[CAM-B3LYP] CsIrS2 in R-3m: calculated electronic band gap = 5.24 eV
[BEEF-vdW] AgHg2GaTe4 in I-42m, -1.2% isotropic strain within the (001) plane: calculated electronic band gap = 0.00 eV
[HSE06] NbPd2Pt in P4/mmm: calculated electronic band gap = 0.00 eV
[r2SCAN] SrZnAl2O5 in C2: calculated electronic band gap = 3.33 eV
[LDA] NiRhF6 in R-3: calculated electronic band gap = 0.00 eV
[PBEsol] LaPtSb in P3m1: calculated electronic band gap = 0.00 eV
[M08-SO] WO3 in Pbcn, at 9 GPa: calculated electronic band gap = 6.03 eV; vs lab value: WO3 (P21/c): band gap 2.7 eV (n-type)
[HSE06] ordered PbSe0.5Te0.5 in P4/nmm, (001) in-plane biaxial strain of +2.4%, no out-of-plane cell relaxation: calculated electronic band gap = 0.96 eV; vs lab value: unstrained PbSe0.5Te0.5 (alloy, Fm-3m): band gap 0.3 eV (300 K, optical gap)
[evGW0@PBEsol] ordered KNa0.5Li0.5ZnSe2 in C222: calculated electronic band gap = 2.79 eV
[PBEsol] KInS in Pnma: calculated electronic band gap = 0.00 eV
[r²SCAN+D3(BJ)-ATM] LaLuO3 in Pmn21: calculated electronic band gap = 2.92 eV; vs lab value: LaLuO3 (perovskite, Pnma): optical gap 5.6 eV
[r²SCAN+D3(BJ)] ordered W0.5Mo0.5S2 in P-6m2, -3% [11-20] uniaxial strain: calculated electronic band gap = 1.06 eV; vs lab value: unstrained W0.5Mo0.5S2 (alloy, P63/mmc): band gap 1.4 eV (photoluminescence at ambient conditions)
[TPSSh] ordered Ba0.25Sr0.5Ca0.25Se in Cmmm, +1.5% isotropic strain within the (010) plane: calculated electronic band gap = 2.78 eV
[r2SCAN] ordered KMg0.5Zn0.5As in P-4m2: calculated electronic band gap = 1.01 eV
[LDA] Sn2As2Te5 in Cm: calculated electronic band gap = 0.00 eV
[HSE06] Na2BeGeSe3S in P1, +0.75% isotropic strain within the (001) plane: calculated electronic band gap = 3.22 eV
[r²SCAN-L] white tin (Sn), +0.5% [001] uniaxial strain: calculated electronic band gap = 0.00 eV; vs lab value: unstrained Sn (I41/amd): band gap 0 eV (a metal, no gap)
[AM05] BaTaO3 in Pm-3m: calculated electronic band gap = 0.00 eV
[PBEsol] ordered ZnSe0.75Te0.25 in I-42m: calculated electronic band gap = 1.13 eV
[r²SCAN0] Zn3SSeTe in Imm2: calculated electronic band gap = 3.07 eV
[HSE06] CaLu2SnO6 in R3: calculated electronic band gap = 5.11 eV
[HSEsol] Li3Pb in Fm-3m, under an applied pressure of 3 GPa: calculated electronic band gap = 0.00 eV
[HSE06] Sc2AlN3 in P-3m1, -0.5% isotropic strain within the (0001) plane: calculated electronic band gap = 1.41 eV
[r2SCAN] AgLiCdSiS4 in I-4: calculated electronic band gap = 2.16 eV
[r²SCAN+D3(BJ)] ordered Mg0.5Hg1.5La in P4/mmm: calculated electronic band gap = 0.00 eV
[HSE06] In3SbP3As in Amm2, in the In3GaP3As lattice: calculated electronic band gap = 0.00 eV
[revTPSS] ordered Mg0.5Cd0.25Zn0.25O in P-4m2, under an applied pressure of 4 GPa: calculated electronic band gap = 1.38 eV
[r2SCAN] CdSnGeZnS4 in Pm: calculated electronic band gap = 1.00 eV
[LDA] PdAgAl2 in P4/mmm: calculated electronic band gap = 0.00 eV
[PBEsol] Pb3TeO4I2 in Amm2: calculated electronic band gap = 1.68 eV
[HISS] ordered Sn0.4Si0.6 in Imm2, under an applied pressure of 4.5 GPa (remark: doubtful): calculated electronic band gap = 0.26 eV
[HSE06+D3(BJ)] ScBiO2I2 in P4mm, in the YBiO2I2 lattice: calculated electronic band gap = 2.68 eV